1. Nb in Im-3m, at 4 GPa: LAK near-Fermi-level density of states (DOS, window half-width ≈ 0.2 eV) 1.485 states/eV per atom, average electron speed at the Fermi level 5.623 10⁵ m/s
2. NbSe₂, freestanding sheet, strained +1.2% along both in-plane axes: SevenNet-0 (machine-learned potential) lowest optical-branch frequency at the BZ center (negative for an imaginary mode) 101.2 cm-1
3. CoNiSi4 in R-3m, +2% uniaxial strain along [11-20], other dimensions held: MACE-MPA-0 (machine-learned potential) E(ε) − E(0) 4.422 meV per atom, σ (uniaxial, tension positive) 5.173 GPa
4. hexagonal Ni₆TaGe₃Si₃ in P6̄m2, #187: DFT-PBEsol volumetric mass density 8.685 g/cm^3, mean nearest-neighbor separation 2.399 Å, length of lattice vector a 4.912 Å, c-axis lattice parameter 7.642 Å, mean distance between the tantalum site and the 20 closest atoms 2.969 Å
5. rhombohedral Ni₆Pd in R3̄, #148, under +1.5% shear between [11̄00] and [0001]: DFT-PBE magnetic moment per atom 0.61 μB/atom
6. orthorhombic Bi₃N₅ in Imm2, #44: DFT-r2SCAN cell volume per atom 15.0 A^3/atom
7. CrGeO3 in R-3: DFT-r2SCAN cell volume per atom 12.7 A^3/atom
8. monoclinic NbTaCN in Cm, #8: PET-OMAD-S (machine-learned potential) bulk modulus B0 286 GPa
9. tetragonal PbScY in I4/mmm, #139, -2.25% equibiaxial strain in (001): DFT (LDA) near-Fermi-level density of states (DOS, window half-width ≈ 0.2 eV) 1.448 states/eV per atom
10. ZnMgCl₄, freestanding sheet: DFT-HSE06 IP 8.94 eV
11. tetragonal LiReSbBi in I4/mmm, #139: DFT-PBEsol (remark: doubtful) magnetic moment per atom 0.04 μB/atom
12. orthorhombic SnSi₂Ge₃ in C222₁, #20: PET-MAD-S 1.6 (machine-learned potential) bulk modulus B0 67 GPa
13. trigonal MgCdSe₂ in P3m1, #156: DFT-PBE enthalpy of formation -0.94 eV/atom
14. ScNbCS in R3m: DFT-r2SCAN length of lattice vector a 3.347 Å, c-axis lattice parameter 17.80 Å, volumetric mass density 5.250 g/cm^3, mean nearest-neighbor separation 2.334 Å, minimum first-shell coordination distance d_min of S 2.600 Å, maximum first-shell S–neighbour separation r_max 2.686 Å
15. hexagonal SiPb in P6₃/mmc, #194: SevenNet-l3i5 (machine-learned potential) enthalpy of formation 0.68 eV/atom
16. BiGaO3 in R-3: revPBE (remark: doubtful: it relaxed to a cell whose proportions differ from the given one's by over 8%) lowest optical-branch frequency at the BZ center (negative for an imaginary mode) 97.98 cm-1
17. SiGeSeS3 in P1: PET-MAD-S 1.6 (machine-learned potential) cell volume per atom 24.3 A^3/atom
18. tetragonal TiZrBa₂O₆ in P4/mmm, #123, [001] axis strained uniaxially by +2%: r2SCAN+rVV10 E(ε) − E(0) 4.553 meV per atom, σ (uniaxial, tension positive) 5.177 GPa
19. alpha-GeS, +1.2% equibiaxial strain in (100): HSE06@PBE calculated energy gap 1.95 eV [experiment: unstrained GeS (Pnma): band gap = 1.6 eV]
20. rhombohedral Ni₃Co₃FeMn in R3̄m, #166, +1.6% equibiaxial strain in (0001): DFT-PBEsol cell volume per atom 10.9 A^3/atom
21. trigonal TaSiC₂ in P3m1, #156: PET-MAD-S 1.6 (machine-learned potential) cell volume per atom 12.2 A^3/atom
22. trigonal Zn₃Mg₃SSe₅ in P3m1, #156: DFT-PBEsol enthalpy of formation -0.94 eV/atom
23. TiO2 in P3121, +1% uniaxial strain along [0001], other dimensions held: DFT (LDA) (remark: doubtful) hole effective mass (harmonic mean over directions) 1.612 m0 [experiment: unstrained TiO2 (anatase, I41/amd): hole mass = 0.8 m_e]
24. tetragonal Al₂NiRu in P4/mmm, #123: DFT-PBEsol enthalpy of formation -0.70 eV/atom
25. orthorhombic ZrAl₂SrO₆ in Imm2, #44, (001) biaxial strain, ε∥ = +1.6%, ε⊥ = 0: DFT-PBE hole effective mass (harmonic mean over directions) 1.253 m0, E(ε) − E(0) 5.288 meV per atom, mean in-plane normal stress in the tension-positive convention 5.191 GPa
26. rhombohedral NbBiLi₂O₆ in R3̄, #148, constrained to the Li₂TaNbO₆ lattice: DFT-PBEsol mean nearest-neighbor separation 1.914 Å, mean distance between the bismuth site and the 6 closest atoms 2.073 Å
27. trigonal AlGa₂PAs₂ in P3m1, #156: DFT-PBE length of lattice vector a 4.003 Å, c-axis lattice parameter 9.808 Å, volumetric mass density 4.237 g/cm^3, mean nearest-neighbor separation 2.436 Å
28. cubic ScN in Fm3̄m, #225, at 9 gigapascals: DFT-PBEsol (remark: without LO-TO splitting) highest Γ-point phonon frequency 340 cm-1 [experiment: ScN (Fm-3m): highest zone-centre phonon = 340.7 cm⁻¹ (film, spectroscopic ellipsometry)]
29. monoclinic Nb₄Pb₃Ca₃S₁₆ in C2/m, #12: DFT-PBE hole effective mass (harmonic mean over directions) 1.127 m0
30. rock-salt ZrN: RPBE bulk modulus B0 239 GPa [experiment: bulk modulus = 248 GPa]
31. monoclinic ZnFeAsCl in Cm, #8, +1.2% equibiaxial strain in (001): DFT (LDA) calculated energy gap 0.00 eV
32. monoclinic RuTiO₄ in P2₁/c, #14, at 10 gigapascals: DFT-PBEsol near-Fermi-level density of states (DOS, window half-width ≈ 0.4 eV) 0.632 states/eV per atom, spin polarization near the Fermi level -11.15 %, maximum site-projected spin moment 0.281 μ_B